Calculated properties

Crystal	Symmetry	Case	measured	Method	Remark	Volume [Å³ per atom]
Li₂MgSn	No. 123	-	-	PBE	-	19.4
MoN₂W	No. 25	-2% biaxial strain parallel to (010)	-	SevenNet-0 (machine-learned potential)	-	10.1
AlInSb₂	No. 160	-0.75% biaxial strain parallel to (0001)	-	SCAN	-	31.6
wurtzite InAs	P63mc	+1% biaxial strain in the (0001) plane	unstrained InAs (F-43m): volume = 27.79 Å³/atom (diffraction)	PBEsol	-	28.5
CuKO₄Sc₂	No. 12	under 8 GPa pressure	-	PET-MAD-S 1.6 (machine-learned potential)	-	12.4
WMoS4	P-6m2	-	-	SevenNet-l3i5+D3(BJ) (machine-learned potential)	-	17.5
O₈Ti₃W	No. 10	-	-	vdW-DF-cx	-	10.7
TaNbO5	Pm	-	-	MACE-MPA-0 (machine-learned potential)	doubtful	14.3
BiHfLiO₆Ti	No. 216	under 6 GPa pressure	-	PET-OMat-S (machine-learned potential)	-	12.3
BBe₂F₂KO₃	No. 155	under 15 GPa pressure	BBe2F2KO3 (R32) at ambient pressure: volume = 11.78 Å³/atom (diffraction)	PBEsol	-	8.4
AgAl₁₀CuNb₂Ta₂	No. 139	-	-	PBE	-	16.2
C₂Hf₄N₃Ta	No. 166	-	-	PET-OMAD-S (machine-learned potential)	-	11.4